monoclinic C$_{5}$H$_{14}$ClN$_{3}$ (P2$_{1}$/c), P = 4 GPa | HSE06+D3 | lattice constant a 6.641 Å | unit cell dimension b 11.86 Å | c 9.497 Å | density ρ 1.520 g/cm^3 | mean distance to the closest neighbouring atom 1.153 Å | distance from chlorine to the closest atom in its first coordination shell 2.073 Å; vs measured: C5H14ClN3 (P21/c): a = 6.969 Å (120 K, X-ray diffraction, on the paper's own axes)